Computed values

## Ti6O2N in No. 162
phonons alone in r2SCAN, at 300 K results
electron λ_mfp (300 K, r2SCAN, any SOC correction applied): 2.0 nm
phonon-limited electrical resistivity at 300 K: 88.02 micro-ohm cm

## TaTi3C4 in No. 221
the Boltzmann equation for a metal (on r2SCAN's electron-phonon coupling, with PBEsol's spin-orbit correction) results
electron λ_mfp (300 K, r2SCAN, any SOC correction applied): 9.3 nm
r2SCAN electron-phonon resistivity at 300 K, SOC-corrected where applicable: 14.86 micro-ohm cm
300 K resistivity of 8-nm-wide square nanowires from r2SCAN, corrected for spin-orbit interaction where applicable: 21.7 micro-ohm cm
Drude relaxation time at 300 K: 12.2 fs
ρ_max/ρ_min over directions (r2SCAN, SOC-corrected where applicable): 1.00
phonon-limited resistivity at 300 K along the most conductive direction (r2SCAN, with any spin-orbit correction): 14.86 micro-ohm cm

## Y2B3C2 in Cmmm
phonons alone in r2SCAN, at 300 K results
electron λ_mfp (300 K, r2SCAN, any SOC correction applied): 7.0 nm
r2SCAN electron-phonon resistivity at 300 K, SOC-corrected where applicable: 21.68 micro-ohm cm

## Ti3C in No. 71
phonons alone in r2SCAN, at 300 K results
electron λ_mfp (300 K, r2SCAN, any SOC correction applied): 2.3 nm
phonon-limited electrical resistivity at 300 K: 59.85 micro-ohm cm

## Zn4Ca2Sr in No. 71
phonons alone in r2SCAN, at 300 K results
electron λ_mfp (300 K, r2SCAN, any SOC correction applied): 5.1 nm
r2SCAN electron-phonon resistivity at 300 K, SOC-corrected where applicable: 28.51 micro-ohm cm

## In4As3Te in No. 121
the Boltzmann equation for a metal (on r2SCAN's electron-phonon coupling, with PBEsol's spin-orbit correction) results
electron λ_mfp (300 K, r2SCAN, any SOC correction applied): 7.4 nm
phonon-limited electrical resistivity at 300 K: 41.94 micro-ohm cm
300 K resistivity of 8-nm-wide square nanowires from r2SCAN, corrected for spin-orbit interaction where applicable: 72.2 micro-ohm cm
τ_Drude (300 K, r2SCAN, SOC-corrected where applicable): 9.5 fs
ρ_max/ρ_min over directions (r2SCAN, SOC-corrected where applicable): 1.27
phonon-limited resistivity at 300 K along the most conductive direction (r2SCAN, with any spin-orbit correction): 38.99 micro-ohm cm

## Ti8CN7 in No. 225
phonons alone in r2SCAN, at 300 K results
electron λ_mfp (300 K, r2SCAN, any SOC correction applied): 4.3 nm
phonon-limited electrical resistivity at 300 K: 20.89 micro-ohm cm

## Be2Ni in No. 70
phonons alone in r2SCAN, at 300 K results
electron λ_mfp (300 K, r2SCAN, any SOC correction applied): 13.7 nm
phonon-limited electrical resistivity at 300 K: 10.27 micro-ohm cm

## CuBaSi in No. 198
phonons alone in r2SCAN, at 300 K results
electron λ_mfp (300 K, r2SCAN, any SOC correction applied): 4.3 nm
r2SCAN electron-phonon resistivity at 300 K, SOC-corrected where applicable: 95.93 micro-ohm cm

## CaNi2Si2 in I4/mmm
phonons alone in r2SCAN, at 300 K results
electron λ_mfp (300 K, r2SCAN, any SOC correction applied): 7.9 nm
phonon-limited electrical resistivity at 300 K: 13.15 micro-ohm cm

## GaZnLa3Ge4 in No. 8
phonons alone in r2SCAN, at 300 K results
electron λ_mfp (300 K, r2SCAN, any SOC correction applied): 9.6 nm
r2SCAN electron-phonon resistivity at 300 K, SOC-corrected where applicable: 59.49 micro-ohm cm

## AuGeTe in Pmn21
the Boltzmann equation for a metal (on r2SCAN's electron-phonon coupling, with PBEsol's spin-orbit correction) results
electron λ_mfp (300 K, r2SCAN, any SOC correction applied): 6.6 nm
r2SCAN electron-phonon resistivity at 300 K, SOC-corrected where applicable: 41.49 micro-ohm cm
300 K resistivity of 8-nm-wide square nanowires from r2SCAN, corrected for spin-orbit interaction where applicable: 33.3 micro-ohm cm
τ_Drude (300 K, r2SCAN, SOC-corrected where applicable): 9.5 fs
maximum-to-minimum directional resistivity ratio: 23.38
ρph(300 K) along the most conductive axis: 22.56 micro-ohm cm

## Y6Mg5Sn in Cmmm
the Boltzmann equation for a metal (on r2SCAN's electron-phonon coupling, with PBEsol's spin-orbit correction) results
electron λ_mfp (300 K, r2SCAN, any SOC correction applied): 4.0 nm
phonon-limited electrical resistivity at 300 K: 58.10 micro-ohm cm
300 K resistivity of 8-nm-wide square nanowires from r2SCAN, corrected for spin-orbit interaction where applicable: 61.0 micro-ohm cm
τ_Drude (300 K, r2SCAN, SOC-corrected where applicable): 11.6 fs
ρ_max/ρ_min over directions (r2SCAN, SOC-corrected where applicable): 1.71
phonon-limited resistivity at 300 K along the most conductive direction (r2SCAN, with any spin-orbit correction): 45.27 micro-ohm cm

## TaW in Fd-3m
the Boltzmann equation for a metal (on r2SCAN's electron-phonon coupling, with PBEsol's spin-orbit correction) results
electron λ_mfp (300 K, r2SCAN, any SOC correction applied): 9.6 nm
r2SCAN electron-phonon resistivity at 300 K, SOC-corrected where applicable: 7.67 micro-ohm cm
300 K resistivity of 8-nm-wide square nanowires from r2SCAN, corrected for spin-orbit interaction where applicable: 16.4 micro-ohm cm
τ_Drude (300 K, r2SCAN, SOC-corrected where applicable): 10.9 fs
ρ_max/ρ_min over directions (r2SCAN, SOC-corrected where applicable): 1.00
phonon-limited resistivity at 300 K along the most conductive direction (r2SCAN, with any spin-orbit correction): 7.67 micro-ohm cm

## Rh6ScSiP3 in No. 174
phonons alone in r2SCAN, at 300 K results
electron λ_mfp (300 K, r2SCAN, any SOC correction applied): 1.7 nm
r2SCAN electron-phonon resistivity at 300 K, SOC-corrected where applicable: 163.77 micro-ohm cm

## Nb3Ba2KO9 in No. 164
phonons alone in r2SCAN, at 300 K results
electron λ_mfp (300 K, r2SCAN, any SOC correction applied): 15.4 nm
r2SCAN electron-phonon resistivity at 300 K, SOC-corrected where applicable: 14.35 micro-ohm cm

## Ga2Ti3N in No. 213
phonons alone in r2SCAN, at 300 K results
electron λ_mfp (300 K, r2SCAN, any SOC correction applied): 3.7 nm
r2SCAN electron-phonon resistivity at 300 K, SOC-corrected where applicable: 71.57 micro-ohm cm

## Sc2SbS in Pnma
the Boltzmann equation for a metal (on r2SCAN's electron-phonon coupling, with PBEsol's spin-orbit correction) results
electron λ_mfp (300 K, r2SCAN, any SOC correction applied): 8.4 nm
r2SCAN electron-phonon resistivity at 300 K, SOC-corrected where applicable: 43.84 micro-ohm cm
300 K resistivity of 8-nm-wide square nanowires from r2SCAN, corrected for spin-orbit interaction where applicable: 65.4 micro-ohm cm
τ_Drude (300 K, r2SCAN, SOC-corrected where applicable): 22.3 fs
maximum-to-minimum directional resistivity ratio: 2.80
ρph(300 K) along the most conductive axis: 33.55 micro-ohm cm

## Mo7Ta in No. 71
the Boltzmann equation for a metal (on r2SCAN's electron-phonon coupling, with PBEsol's spin-orbit correction) results
electron λ_mfp (300 K, r2SCAN, any SOC correction applied): 15.1 nm
r2SCAN electron-phonon resistivity at 300 K, SOC-corrected where applicable: 6.47 micro-ohm cm
300 K resistivity of 8-nm-wide square nanowires from r2SCAN, corrected for spin-orbit interaction where applicable: 15.2 micro-ohm cm
τ_Drude (300 K, r2SCAN, SOC-corrected where applicable): 15.5 fs
ρ_max/ρ_min over directions (r2SCAN, SOC-corrected where applicable): 1.28
phonon-limited resistivity at 300 K along the most conductive direction (r2SCAN, with any spin-orbit correction): 5.90 micro-ohm cm

## La3SbO in Pm-3m
the Boltzmann equation for a metal (on r2SCAN's electron-phonon coupling, with PBEsol's spin-orbit correction) results
electron λ_mfp (300 K, r2SCAN, any SOC correction applied): 2.0 nm
r2SCAN electron-phonon resistivity at 300 K, SOC-corrected where applicable: 55.36 micro-ohm cm
300 K resistivity of 8-nm-wide square nanowires from r2SCAN, corrected for spin-orbit interaction where applicable: 64.7 micro-ohm cm
τ_Drude (300 K, r2SCAN, SOC-corrected where applicable): 3.2 fs
ρ_max/ρ_min over directions (r2SCAN, SOC-corrected where applicable): 1.00
phonon-limited resistivity at 300 K along the most conductive direction (r2SCAN, with any spin-orbit correction): 55.36 micro-ohm cm

## Y2Hf2N3 in C2/m
the Boltzmann equation for a metal (on r2SCAN's electron-phonon coupling, with PBEsol's spin-orbit correction) results
electron λ_mfp (300 K, r2SCAN, any SOC correction applied): 6.3 nm
r2SCAN electron-phonon resistivity at 300 K, SOC-corrected where applicable: 52.90 micro-ohm cm
300 K resistivity of 8-nm-wide square nanowires from r2SCAN, corrected for spin-orbit interaction where applicable: 59.6 micro-ohm cm
τ_Drude (300 K, r2SCAN, SOC-corrected where applicable): 14.1 fs
ρ_max/ρ_min over directions (r2SCAN, SOC-corrected where applicable): 2.32
phonon-limited resistivity at 300 K along the most conductive direction (r2SCAN, with any spin-orbit correction): 36.90 micro-ohm cm

## Nb2Cu in P4/nmm
phonons alone in r2SCAN, at 300 K results
electron λ_mfp (300 K, r2SCAN, any SOC correction applied): 5.1 nm
r2SCAN electron-phonon resistivity at 300 K, SOC-corrected where applicable: 25.60 micro-ohm cm

## Pd3Mo in No. 166
phonons alone in r2SCAN, at 300 K results
electron λ_mfp (300 K, r2SCAN, any SOC correction applied): 5.7 nm
phonon-limited electrical resistivity at 300 K: 15.90 micro-ohm cm

## Ti2SiC in P63/mmc
phonons alone in r2SCAN, at 300 K results
electron λ_mfp (300 K, r2SCAN, any SOC correction applied): 7.8 nm
phonon-limited electrical resistivity at 300 K: 17.62 micro-ohm cm

## MoP in No. 187
phonons alone in r2SCAN, at 300 K results
electron λ_mfp (300 K, r2SCAN, any SOC correction applied): 10.7 nm
r2SCAN electron-phonon resistivity at 300 K, SOC-corrected where applicable: 11.12 micro-ohm cm

## AlW2B2 in No. 127
the Boltzmann equation for a metal (on r2SCAN's electron-phonon coupling, with PBEsol's spin-orbit correction) results
electron λ_mfp (300 K, r2SCAN, any SOC correction applied): 8.6 nm
r2SCAN electron-phonon resistivity at 300 K, SOC-corrected where applicable: 16.41 micro-ohm cm
300 K resistivity of 8-nm-wide square nanowires from r2SCAN, corrected for spin-orbit interaction where applicable: 19.0 micro-ohm cm
Drude relaxation time at 300 K: 14.8 fs
ρ_max/ρ_min over directions (r2SCAN, SOC-corrected where applicable): 2.49
phonon-limited resistivity at 300 K along the most conductive direction (r2SCAN, with any spin-orbit correction): 9.86 micro-ohm cm

## Cu4Nb5Si4 in No. 87
phonons alone in r2SCAN, at 300 K results
electron λ_mfp (300 K, r2SCAN, any SOC correction applied): 8.3 nm
r2SCAN electron-phonon resistivity at 300 K, SOC-corrected where applicable: 35.77 micro-ohm cm

## Sc4Sb3S in No. 65
the Boltzmann equation for a metal (on r2SCAN's electron-phonon coupling, with PBEsol's spin-orbit correction) results
electron λ_mfp (300 K, r2SCAN, any SOC correction applied): 9.3 nm
r2SCAN electron-phonon resistivity at 300 K, SOC-corrected where applicable: 27.35 micro-ohm cm
300 K resistivity of 8-nm-wide square nanowires from r2SCAN, corrected for spin-orbit interaction where applicable: 44.0 micro-ohm cm
τ_Drude (300 K, r2SCAN, SOC-corrected where applicable): 15.3 fs
maximum-to-minimum directional resistivity ratio: 1.10
ρph(300 K) along the most conductive axis: 26.08 micro-ohm cm

## AlMoB MAB phase
phonons alone in r2SCAN, at 300 K results
electron λ_mfp (300 K, r2SCAN, any SOC correction applied): 12.1 nm
phonon-limited electrical resistivity at 300 K: 21.56 micro-ohm cm
experimental value: resistivity = 36 μΩ cm (polycrystal, 300 K, four-probe)

## HfY3As4 in No. 65
the Boltzmann equation for a metal (on r2SCAN's electron-phonon coupling, with PBEsol's spin-orbit correction) results
electron λ_mfp (300 K, r2SCAN, any SOC correction applied): 12.9 nm
r2SCAN electron-phonon resistivity at 300 K, SOC-corrected where applicable: 19.86 micro-ohm cm
300 K resistivity of 8-nm-wide square nanowires from r2SCAN, corrected for spin-orbit interaction where applicable: 33.7 micro-ohm cm
Drude relaxation time at 300 K: 15.5 fs
ρ_max/ρ_min over directions (r2SCAN, SOC-corrected where applicable): 1.13
phonon-limited resistivity at 300 K along the most conductive direction (r2SCAN, with any spin-orbit correction): 18.44 micro-ohm cm

## rock salt InAs
phonons alone in r2SCAN, at 300 K results
electron λ_mfp (300 K, r2SCAN, any SOC correction applied): 3.2 nm
r2SCAN electron-phonon resistivity at 300 K, SOC-corrected where applicable: 33.95 micro-ohm cm

## V3Ta2Ge in No. 194
the Boltzmann equation for a metal (on r2SCAN's electron-phonon coupling, with PBEsol's spin-orbit correction) results
electron λ_mfp (300 K, r2SCAN, any SOC correction applied): 1.2 nm
r2SCAN electron-phonon resistivity at 300 K, SOC-corrected where applicable: 134.07 micro-ohm cm
300 K resistivity of 8-nm-wide square nanowires from r2SCAN, corrected for spin-orbit interaction where applicable: 109.8 micro-ohm cm
Drude relaxation time at 300 K: 4.27 fs
ρ_max/ρ_min over directions (r2SCAN, SOC-corrected where applicable): 1.56
phonon-limited resistivity at 300 K along the most conductive direction (r2SCAN, with any spin-orbit correction): 101.86 micro-ohm cm